Simulation summary

compound	space group	system	observed	method	remark	result
orthorhombic Bi$_2$Al$_3$P$_3$S$_3$	Pmm2, #25	on the lattice of In2Al3P3S3	-	r2SCAN	-	density of electronic states g(E) within roughly 0.4 eV on either side of the Fermi level 0.153 states/eV per atom
Hf2V2SiGe	I4mm	-	-	LDA	-	calculated energy gap 0.00 eV
tetragonal IrGa$_4$Al	I4/mcm, #140	-1.2% biaxial strain in the (001) plane	-	r2SCAN+rVV10	-	mean atomic volume 16.2 Å³ per atom
tetragonal MgSc$_2$Fe	P4/mmm, #123	-	-	r2SCAN	-	density of electronic states g(E) within roughly 0.2 eV on either side of the Fermi level 0.328 states/eV per atom; ν$_H$ 0.242; v$_L$ (polycrystal) 5.949 km/s; v$_t$ (polycrystal) 3.470 km/s; θ$_D$ from elastic constants 427.4 K
cubic Y$_3$ScAl$_4$	Im-3m, #229	-	-	r2SCAN-L	-	density of electronic states g(E) within roughly 0.2 eV on either side of the Fermi level 0.377 states/eV per atom
tetragonal Pb$_2$NiAsO$_6$	I4/mmm, #139	-	-	PBE+U	-	net spin moment 0.00 μB per atom
monoclinic ZrSn$_2$S$_4$Se$_2$	C2/m, #12	-	-	HSE06+D3	-	mean atomic volume 24.4 Å³ per atom
orthorhombic ScY$_2$Ga$_2$N$_5$	Imm2, #44	-	-	PET-OMAD-S (machine-learned potential)	-	heat of formation -1.10 eV/atom
monoclinic Mn$_2$PtCu$_8$	C2/m, #12	-	-	PET-OMat-S (machine-learned potential)	not the ground state	bulk modulus K 135 GPa
rhombohedral ZnS$_2$C$_2$Se$_6$F$_6$	R-3, #148	at 4 GPa	-	r2SCAN+D3(BJ)	-	cell length a 5.943 Å; c lattice constant 27.89 Å; theoretical density 4.330 g/cc; mean distance to the closest neighbouring atom 1.886 Å; shortest S–neighbor distance in the first coordination shell 1.822 Å; longest center-to-vertex distance in the S coordination polyhedron 1.822 Å
trigonal TiNb$_3$O$_8$	P-3m1, #164	-	-	r2SCAN+D3(BJ)	-	reflectance R at λ = 589 nm 4.753 %; index of refraction at 589 nm 1.557; k at 589 nm 0.014; index of refraction at 193 nm 2.072; k at 193 nm 1.068
Ga3AlN4	P3m1	+0.8% uniaxial strain along [0001]	-	r2SCAN	-	cell length a 3.162 Å; c lattice constant 20.75 Å; theoretical density 5.401 g/cc; mean distance to the closest neighbouring atom 1.928 Å; shortest Al–neighbor distance in the first coordination shell 1.898 Å; longest center-to-vertex distance in the Al coordination polyhedron 1.916 Å
triclinic C$_{12}$H$_4$F$_4$Cl$_2$Se$_2$	P-1, #2	-1.5% uniaxial strain along [010], other dimensions held	-	HSE06+D3	doubtful	orientationally averaged effective hole mass (harmonic average) 1.057 m₀
Zn3Hg5Se4Te4	Cm	P1 order with 50% unlike pairs	-	HSE06	doubtful: it includes the strain energy of another functional's geometry	ΔE relative to the Cm ordered structure (58% unlike pairs) 3.252 meV per atom
orthorhombic Cu$_2$ZnGeTe$_4$	Ama2, #40	-	-	PBEsol	-	density of electronic states g(E) within roughly 0.4 eV on either side of the Fermi level 0.351 states/eV per atom; total energy with respect to the I-4-ordered phase 43.53 meV per atom
cubic HfFe$_2$	Fd-3m, #227	spins tetrahedral	HfFe2 (Fd-3m): saturation moment per atom = 1.12 μB (4.2 K, saturation magnetization)	LDA	-	net spin moment 0.00 μB per atom